Calculated properties

Ta3Ru (No. 225)
functional: r2SCAN, with independent particles
Im(ñ) of the film at 193 nm: 2.86
film RI at 193 nm: 1.62
absorber thickness for OD = 3 at λ = 193 nm: 37 nm

Bi4WO8Te (No. 111)
functional: r²SCAN
remark: without spin-orbit coupling
calculated energy band gap: 0.26 eV

Ba2ZrTe2Se2 (No. 139)
functional: r2SCAN+rVV10
ρ: 5.48 g cm⁻³
E_coh: 4.88 eV/atom

Y2Mo4O15 (No. 14)
functional: perturbation theory (r2SCAN)
AMSET input high-frequency relative permittivity: 3.4

Ag2MgSiS4 (I-4)
functional: r2SCANh
mean atomic volume: 21.6 Å³/atom

GaAl2As3 (I-4m2)
functional: r2SCAN+rVV10
magnetization M: 0.00 Bohr magnetons per atom

Fe6O7 (No. 14)
functional: r2SCAN+U
maximum on-site magnetic moment: 3.90 μ_B
saturation magnetization: 0.00 T
energetic preference for ferromagnetism over the lowest-lying alternative ordering: -76 meV per magnetic atom

CsCo2As2 (No. 139)
functional: r²SCAN
mean atomic volume: 21.5 Å³/atom

CuPdSe2Cl (No. 62)
functional: HSE
calculated energy band gap: 1.32 eV

iridium monoboride (IrB) (No. 216)
functional: HSE06+D3
magnetization M: 0.00 Bohr magnetons per atom

Cu3InTe2I2 (No. 115)
functional: Meep, on r2SCAN with the gap of HSE06
WGP ER (λ = 248 nm): 64.1 dB
TM transmittance of the wire-grid polarizer at 248 nm: 41 %

PbSe (Cmcm)
functional: rev-vdW-DF2
mean atomic volume: 28.8 Å³/atom
measured: PbSe (Fm-3m): volume = 28.67 Å³/atom (298 K, diffraction)

GaPHI (No. 156)
functional: HSE
calculated energy band gap: 1.36 eV

LiTaIrAl (No. 216), temperature: 300, mass of: Al, mass: 1.0
functional: Boltzmann equation in r2SCAN, with Al's mass set to 1
average lattice thermal conductivity at 300 K (BTE, r2SCAN) with the atomic mass of one element changed: 65.63 W m⁻¹ K⁻¹
lattice thermal conductivity along the most conductive direction at 300 K (BTE, r2SCAN, atomic mass of one element changed): 65.63 W m⁻¹ K⁻¹
lowest directional κL at 300 K (r2SCAN, phonon BTE, mass of one element altered): 65.63 W m⁻¹ K⁻¹
κL,max/κL,min at 300 K (r²SCAN, BTE, mass of one element modified): 1.00
mean phonon thermal conductivity of the isotopically pure crystal at 300 K from the Boltzmann transport equation in r2SCAN, with the mass of one element altered: 68.07 W m⁻¹ K⁻¹
mean relative phonon linewidth at 300 K (BTE, r2SCAN, one element's mass changed): 0.12 %

Sc3SiSe2 (No. 164)
functional: r²SCAN
mean atomic volume: 20.6 Å³/atom

ordered Cd0.75Zn0.25SnAs2 (No. 81), (210) surface
functional: r2SCAN+rVV10
surface formation energy: 0.81 J/m2